Simulation summary

* cobalt orthotitanate (space group R3m, No. 160): r2SCAN+U+rVV10 maximum local magnetic moment 2.55 μB, J$_s$ 0.47 T, energy by which FM order is favored over the best competing order -20 meV per magnetic atom; vs experimental value: Co2TiO4 (alloy, Fd-3m): ordered moment = 2.11 μB (for Co, 1.6 K, neutron powder diffraction)
* KAgAu2Se2 (space group C2/c): HSE06 volume 30.8 Å³/atom
* K$_2$Ba$_3$S$_6$ (space group Pmm2, No. 25): HSE06 calculated band-gap energy 2.61 eV
* KNaY2Te4 (space group R-3m): r2SCAN+rVV10 volume 33.0 Å³/atom
* SrRh (space group Pm-3m, No. 221): PBE ΔE$_f$ 0.01 eV/atom
* bismuth tellurochloride (space group Amm2, No. 38): r2SCAN+D4 volume 38.6 Å³/atom
* CaAg3Al2 (space group P6/mmm): r2SCAN ΔE$_f$ -0.24 eV/atom
* TiOsGe (space group Ima2, No. 46): r2SCAN volume 15.0 Å³/atom
* TlZnCl3 (space group Pnma): r2SCAN volume 27.6 Å³/atom
* GdTaB$_3$ (space group P2$_1$/m, No. 11): PBE ΔE$_f$ -0.62 eV/atom
* BeGeF$_4$ (space group P2$_1$/m, No. 11): r2SCAN, of the electrons alone refractive index 1.555, n$_{max}$ − n$_{min}$ 0.062
* MnPt (space group P4/mmm): r2SCAN volumetric mass density 14.13 g/cm3, cohesive energy (E$_{coh}$) 5.21 eV/atom, DOS at E$_F$ 0.088 per eV per atom